[r2SCAN+U+rVV10] Mn₃Cl₅F (P1̄): calculated band gap = 3.74 eV
[r2SCAN] Ba₃FeAuO₄ (I4/mcm): volume = 19.9 Å³ per atom
[r2SCAN] HfCuGe (P-62m): formation energy = -0.46 eV per atom
[r2SCAN] Hf3Ta2Ge3C (P63/mcm): volume = 16.0 Å³ per atom
[HSE06] CsAgCl₂ (I4̄m2): calculated least direct gap = 4.16 eV, density = 4.08 g/cm³
[r2SCAN] Li11Sr2O3N3 (P-6m2): density = 2.90 g/cm³, cohesive energy = 3.48 eV/atom
[r2SCAN] Nb₂MoPt (Ama2): magnetic moment = 0.00 μB per atom
[r2SCAN] K₂PdP₂ (Cmcm): volume = 24.6 Å³ per atom; vs observed: volume = 26.05 Å³/atom (diffraction)
[HSE06] Li₂ZrI₆ (P3̄1m): calculated band gap = 2.21 eV
[PBE] ZrNi₂P₂ (I4/mmm): volume = 13.2 Å³ per atom
[PBEsol] VCrAs₂ (Pmn2₁): largest atomic moment = 0.82 μB, magnetisation = 0.00 T, size of the spin polarisation at Fermi level = 0.0 %, lead of parallel spins over the best other order = -8 meV per magnetic atom
[r2SCAN+U] Ca2MnTcO6 (P21/m) (remark: the magnetic order is undecided): largest atomic moment = 3.03 μB, magnetisation = 0.33 T, size of the spin polarisation at Fermi level = 26 %, lead of parallel spins over the best other order = -39.6 meV per magnetic atom
[r2SCAN] NaNi₅O₆ (C2/m): density = 6.22 g/cm³, energy above competing phases = 27 meV/atom, cohesive energy = 4.67 eV/atom, states at Fermi level = 0.42 per eV per atom
[r2SCAN+rVV10] CsCrS₂ (Immm): volume = 29.1 Å³ per atom
[r2SCAN] In₂ZrBr₆ (P4/mnc): volume = 32.9 Å³ per atom
[r2SCAN] Y₂Co₃Ni (R3̄m): density = 7.38 g/cm³, cohesive energy = 4.69 eV/atom, states at Fermi level = 0.30 per eV per atom
[r2SCAN] LuIr₃B (P6̄m2): volume = 14.6 Å³ per atom
[r2SCAN+rVV10] CsMnFeTe₃ (C222₁): calculated band gap = 0.48 eV
[r2SCAN] Rb₂CoFeS₄ (C2): density = 3.21 g/cm³, energy above competing phases = 10 meV/atom, cohesive energy = 3.78 eV/atom, states at Fermi level = 0.16 per eV per atom
[r2SCAN+rVV10] Hg₂BrCl (I4mm): calculated least direct gap = 3.18 eV
[PBE] SrIn₂O₄ (Fd3̄m): density = 5.78 g/cm³, cohesive energy = 4.59 eV/atom
[r2SCAN] BiTh₂N₂ (I4/mmm): formation energy = -1.73 eV per atom
[r2SCAN] Li4NiRh3O8 (R-3m) (remark: the magnetic order is undecided): magnetic moment = 0.00 μB per atom
[r2SCAN] PaZrAs2 (R-3m), no spin: volume = 22.2 Å³ per atom
[PBE] LuTl₃ (Pm3̄m): formation energy = -0.11 eV per atom
[r2SCAN+U] CsAgNiF₆ (F222): density = 4.53 g/cm³
[r2SCAN+D4] P₈Se₁₂ (P1̄): volume = 28.7 Å³ per atom
[r2SCAN+rVV10] NaMoO2 (R-3m): density = 6.04 g/cm³, energy above competing phases = 111 meV/atom, cohesive energy = 5.07 eV/atom, states at Fermi level = 0.11 per eV per atom
[r2SCAN] Na₃Ti₄F₁₈ (R3̄): formation energy = -3.51 eV per atom
[LDA] CrOCl (Pmmn), compare: mixture: volume in LDA = 14.81 Å³ per atom, formation energy in LDA = -1.715 eV per atom, largest moment on an atom in LDA = 2.33 μB; vs observed: formation enthalpy = -139 kcal/mol
[r2SCAN+U fit to orders] CoRh2O4 (Fd-3m): magnon bandwidth by the fit to orders = 5 meV, Curie-Weiss temperature by the fit to orders = -19 K, magnon speed by the fit to orders = 1.6 km/s; vs observed: highest magnon energy = 3.8 meV (roughly, at 4 K, by inelastic neutron scattering, on a powder), Curie-Weiss temperature = -31 K (spinel)
[DD-r2SCANH] AlP₂O₅N (Fmm2): excess of the least direct gap over the band gap by DD-r2SCANH = 0.03 eV